First-principles data

As$_{2}$Sb$_{2}$SeTe$_{2}$S$_{3}$, 2D slab by HSE06@PBE (remark: doubtful) => ionization potential 5.4 eV
alpha-quartz silicon dioxide [No. 154], (0001) surface, 9.1 Å thick by DFT (LDA) => ionization potential 8.7 eV [lab value: SiO2 (amorphous): ionisation energy = 9.4 eV]
ZrSiN$_{2}$F$_{2}$, (010)-oriented film, roughly 7 angstroms thick, using the ordered phase's crystallographic axes by DFT-PBEsol => ionization potential 5.9 eV
calcium hydride fluoride [No. 216], (110) surface, 11.6 Å thick by HSE06@PBE => ionization potential 5.7 eV
SrCaH4 [Pmc21], (010) surface, 20.8 Å film by DFT (LDA) => ionization potential 4.1 eV
CuPt-ordered InSb$_{0.5}$As$_{0.5}$ [No. 160], (11$\bar{2}$0) surface, 9.1 Å thick by PBE+D3(BJ) => ionization potential 4.7 eV
wurtzite ZnO [P63mc], (10-10) surface, 5.7 Å film by DFT-PBE => ionization potential 5.9 eV [lab value: ionisation energy = 7.82 eV ((10-10) face)]
InTe [P63/mmc], sheet, 2 layers by PBE+D3(BJ) => ionization potential 5.1 eV
BiSeI [Pnma], (010) surface, 8.5 Å film by DFT (LDA) => ionization potential 6.1 eV [lab value: BiSeI (Pnma): ionisation energy = 6.3 eV (approximate, BiOI contamination on sample surface)]
Y$_{2}$Pt$_{2}$BiSb [No. 160], (11$\bar{2}$0) surface, 9.4 Å thick by rVV10 => ionization potential 3.9 eV
LiCuO$_{2}$ [No. 12], (100) surface, 5.0 Å thick by WC => ionization potential 6.1 eV
rock-salt strontia [No. 225], (110) surface, 9.1 Å thick by hybrid DFT (HSE06) => ionization potential 3.9 eV
aluminium tantalate, (001)-oriented film, ca. 10 Å thick by SCAN => ionization potential 7.1 eV
wurtzite aluminium phosphide, (10$\bar{1}$0) surface, 16.7 Å thick by r2SCAN+D3(BJ) => ionization potential 5.9 eV
wurtzite magnesium telluride [No. 186], (11$\bar{2}$0) surface, 11.4 Å thick by DFT-PBEsol => ionization potential 5.9 eV
In$_{4}$Ga$_{2}$SeS$_{5}$, 2D slab by PBE0@PBE (remark: doubtful) => ionization potential 7.0 eV